PdAg<sub>3</sub> (I4/mmm, no. 139) (+1.5% axial strain in the [001] direction) was studied in PBE, where its lowest optical-branch frequency at the BZ center (negative for an imaginary mode) equals 110.7 cm⁻¹.

Zr<sub>2</sub>Au (I4/mmm, no. 139) was studied in SevenNet-0 (machine-learned potential), where its mean atomic volume equals 21.4 Å3/atom. As measured, it has a volume of 20.52 Å³/atom (diffraction).

Ti3TaIrCu5 (Amm2) (at 8 GPa) was studied in r2SCAN, where its cell length a equals 4.379 Å, its unit-cell parameter b equals 4.374 Å, its c equals 13.99 Å, its theoretical density equals 10.34 g/cc, its average nearest-neighbor distance ⟨d<sub>NN</sub>⟩ equals 2.556 Å and its average Ta-site bond length (14 nearest neighbors) equals 2.797 Å.

CuInSSe (Pmm2) was studied in MACE-MPA-0 (machine-learned potential), where its polycrystalline shear modulus in the Voigt-Reuss-Hill approximation equals 20.58 GPa, its VRH-averaged elastic modulus E equals 55.19 GPa, its Poisson's ratio (Voigt–Reuss–Hill average) equals 0.341, its longitudinal acoustic velocity (polycrystalline average) equals 4.092 km/s, its shear sound speed (polycrystalline) equals 2.011 km/s and its Debye temperature Θ<sub>D</sub> from the average sound velocity equals 234.4 K.

Within PBEsol, Zr<sub>2</sub>Nb<sub>3</sub>C<sub>2</sub>N<sub>3</sub> (Cm, no. 8) (remark: doubtful) is found to have a DOS at the Fermi level of 0.337 states/eV per atom.

Al<sub>3</sub>B<sub>5</sub>C (Amm2, no. 38) was studied in PBE, where its heat of formation equals 0.12 eV per atom.

Sn5C4Ge (R3m) (at 10 GPa) was studied in PBEsol, where its density of states N(E) averaged over approximately E<sub>F</sub> ± 0.2 eV equals 0.168 states/eV per atom.

tetragonal Ruddlesden-Popper Sr<sub>3</sub>Hf<sub>2</sub>O<sub>7</sub> (-2% axial strain in the [110] direction) was studied in SevenNet-l3i5 (machine-learned potential), where its E(ε) − E(0) equals 3.516 meV atom⁻¹ and its tension-positive uniaxial stress equals -3.760 GPa.